r2SCAN run on ordered Ti₂Sn₀.₅Ge₀.₅C (P-6m2) finished: V/N = 14.1 Å³ per atom
r2SCAN run on YbB₄O₇ (Pmn2₁) finished: V/N = 8.1 Å³ per atom
r2SCAN run on Y₂OSe₂ (Pnma) finished: V/N = 22.0 Å³ per atom
r²SCAN+U run on CsV₄Se₈O₂₄Cl (I4) finished: V/N = 15.6 Å³ per atom [experiment: volume 15.24 Å³/atom (100 K, diffraction)]
r²SCAN+rVV10 run on Cs₂RbBr₃ (Immm) finished: V/N = 44.8 Å³ per atom
r²SCAN+rVV10 run on BeIBr (Ima2) finished: V/N = 30.6 Å³ per atom
r2SCAN run on Pt₁₂AgSn₃ (P4/mmm) finished: V/N = 16.1 Å³ per atom
r²SCAN+U run on Mn₃NbO₈ (Cc) finished: V/N = 11.2 Å³ per atom